{"formula": "tetragonal Cu1 K5 O2 Po1", "sg": "P4/mmm", "xc": "r2SCAN+rVV10 shifted to the HSE06 gap", "calculated onset above band gap [eV]": 0.53, "onset of direct absorption at 10 per μm [eV]": 3.95, "direct absorption at 589 nm [per μm]": 0.00, "efficiency of an ideal solar cell 0.5 μm thick by direct absorption [%]": 5.9}
{"formula": "orthorhombic Ru1 Se2 Y4", "sg": "Cmcm", "xc": "r2SCAN+rVV10", "mean Bader charge (Y) [e]": 1.49, "mean Bader charge (Ru) [e]": -2.83, "mean Bader charge (Se) [e]": -1.57}
{"formula": "monoclinic C6H10Cl2N4", "sg": "P2_1/c", "xc": "r2SCAN+SOC", "r2SCAN gap with the coupling [eV]": 1.13}
{"formula": "tetragonal Ir1 Zr4", "sg": "I4/m", "xc": "r2SCAN", "interband ε2 (3 eV)": 14, "interband ε2 (5 eV)": 11}
{"formula": "monoclinic Hg3 S4 Tl2", "sg": "C2/c", "xc": "r2SCAN+rVV10", "volume [Å³/atom]": 25.4, "expt.": "volume = 25.07 Å³/atom (293 K, diffraction)"}
{"formula": "Na2ZrPoO6", "sg": "R-3", "xc": "r2SCAN", "distance to the next valence band [eV]": 0.00}
{"formula": "triclinic C10H9CdNO8", "sg": "P-1", "xc": "r2SCAN+rVV10", "field gradient Vzz (N) [×10²¹ V/m²]": -1.93, "field gradient's asymmetry (N)": 0.31, "quadrupole coupling size (N) [MHz]": 0.952, "highest NQR line (N) [MHz]": 0.789, "field gradient Vzz (Cd) [×10²¹ V/m²]": -8.10, "field gradient's asymmetry (Cd)": 0.32}
{"formula": "Au3Sb", "sg": "Pmmn", "xc": "r2SCAN", "colour CIELAB (L*)": 88, "colour CIELAB (a*)": 0.00, "colour CIELAB (b*)": 4, "colour CIELAB (C*)": 4}
{"formula": "triclinic Cu1 H12 N4 O8 Re2", "sg": "P-1", "xc": "r2SCAN+rVV10", "nearest neighbours (N–H) [Å]": 1.02, "nearest neighbours (Re–O) [Å]": 1.72, "nearest neighbours (Cu–N) [Å]": 2.02}
{"formula": "trigonal Br6 Cs1 La1 Ni1", "sg": "P312", "xc": "HSE06", "calculated band gap [eV]": 3.91}
{"formula": "spinel CdCr2S4", "xc": "r2SCAN", "mean spins with what they induce (Cr) [μB]": 3}
{"formula": "Sc2ZrAu2", "sg": "P4/mbm", "xc": "r2SCAN", "mean Bader charge (Sc) [e]": 1.59, "mean Bader charge (Zr) [e]": 0.79, "mean Bader charge (Au) [e]": -1.98}
{"formula": "ZrTa2Fe3", "sg": "P4/mmm", "xc": "r2SCAN", "states at Fermi level with spin-orbit coupling [per eV per atom]": 0.49, "cohesive energy with spin-orbit coupling [eV/atom]": 5.80}
{"formula": "tetragonal Cu1 Ga3 Sr1", "sg": "I4mm", "xc": "r2SCAN", "nearest neighbours (Cu–Ga) [Å]": 2.48, "nearest neighbours (Sr–Ga) [Å]": 3.22}
{"formula": "monoclinic As1 O4 Y1", "sg": "P2_1/c", "xc": "r2SCAN", "hole mass (along b) [m_e]": 7.3, "hole mass (at 7° from the normal to the ab plane) [m_e]": 15, "hole mass (at 7° from a) [m_e]": 19}
{"formula": "triclinic Ag1 Cl8 Cu2 Ir1", "sg": "P-1", "case": "iridium-193 Mössbauer spectra", "xc": "r2SCAN", "isomer shift against Ir metal (Ir) [mm/s]": -1.47}
{"formula": "triclinic B3 Fe2 Li3 Mn1 O9", "sg": "P1", "xc": "r2SCAN+U", "nearest neighbours (B–O) [Å]": 1.37, "nearest neighbours (Li–O) [Å]": 1.93, "nearest neighbours (Fe–O) [Å]": 2.01, "nearest neighbours (Mn–O) [Å]": 2.06}
{"formula": "tetragonal Cu1 Ga1 La1 Ni1 Sn1", "sg": "P4/nmm", "xc": "r2SCAN", "states at the Fermi level per eV per atom of its element (Sn 5s)": 0.041, "states at the Fermi level per eV per atom of its element (Sn 5p)": 0.30}
{"formula": "monoclinic O8 W2 Zr1", "sg": "C2/m", "xc": "r2SCAN+rVV10", "elastic constant (C46) [GPa]": -12.9}
{"formula": "WZ GaAs", "xc": "r2SCAN", "electron mass (in the ab plane) [m_e]": 0.068, "electron mass (along c) [m_e]": 0.059, "expt.": "GaAs (phase not stated): electron mass = 0.067 m_e (zone centre); GaAs (zincblende, F-43m): electron mass = 0.0665 m_e"}
{"formula": "Zr2Nb4Au3C3", "sg": "C2/c", "xc": "r2SCAN", "electrons per atom (filled shells, Zr 4d)": 2.8, "band centre from the Fermi level (filled shells, Zr 4d) [eV]": -2.83, "electrons per atom (filled shells, Nb 4d)": 4.1, "band centre from the Fermi level (filled shells, Nb 4d) [eV]": -3.08, "electrons per atom (filled shells, Au 5d)": 9.5, "band centre from the Fermi level (filled shells, Au 5d) [eV]": -4.84}
{"formula": "tetragonal Pb8 Te1", "sg": "I4/mmm", "xc": "r2SCAN", "field gradient Vzz (Te) [×10²¹ V/m²]": 1.79, "field gradient's asymmetry (Te)": 0.00}
{"formula": "orthorhombic Ag1 Cu2 I4 Rb1", "sg": "I222", "xc": "r2SCAN+rVV10 shifted to the HSE06 gap", "onset of direct absorption at 1 per μm [eV]": 3.88, "calculated onset above band gap [eV]": 0.44, "onset of direct absorption at 10 per μm [eV]": 3.96, "direct absorption at 589 nm [per μm]": 0.00, "efficiency of an ideal solar cell 0.5 μm thick by direct absorption [%]": 0.1}
{"formula": "monoclinic La2 Pt1 Rh1", "sg": "P2_1/m", "xc": "r2SCAN", "mean interband ε2 from 800 to 2500 nm": 19}